First-principles data

| compound | space group | case | functional | volume [Å3/atom] | lab value |
|---|---|---|---|---|---|
| Zr₁₂P₁₃Se₁₁ | Pmm2, orthorhombic | nonmagnetic calculation | r²SCAN+rVV10 | 19.2 | - |
| Rh₆SiAsP | Imm2, orthorhombic | - | r²SCAN | 14.6 | - |
| Al₂MgTe₄ | R3m, rhombohedral | - | vdW-DF3-opt2 | 31.1 | - |
| Tl₃AsO₄ (thallous arsenate) | P6₃, hexagonal | - | r²SCAN | 21.5 | - |
| Rh₂La₂Li | Immm, orthorhombic | - | r²SCAN | 21.7 | - |
| Cs3AlO3 | C2/m | - | r²SCAN | 22.8 | - |
| Sr2Cu2O5 | P4/mmm | - | r²SCAN | 12.4 | - |
| Ba(BrO3)2 | C2/c | - | r²SCAN | 18.2 | volume 17.99 Å³/atom (diffraction) |
| LaCuSi | P63/mmc | - | r²SCAN | 21.5 | volume 21.41 Å³/atom (diffraction) |
| NbSe₂Cl₂ | C2/m, monoclinic | - | r²SCAN | 25.0 | NbSe2Cl2 (P-1): volume 23.68 Å³/atom (diffraction) |
| ScSr₂SbO₆ | C2/m, monoclinic | - | GGA-PBEsol | 12.9 | - |
| Pb2LaO3I | Pmma | - | HSE06+D3 | 21.2 | - |
| Pt₃YB | P4mm, tetragonal | - | r²SCAN | 15.8 | - |
| Mg2Zr3 | P-3m1 | - | r²SCAN+rVV10 | 23.1 | - |
| MgHo₂Se₄ spinel | - | - | r²SCAN+rVV10 | 27.3 | - |
| Sn₅Ga₂In₂S₁₆ | P3̄m1, trigonal | - | HSE06+D3 | 21.7 | - |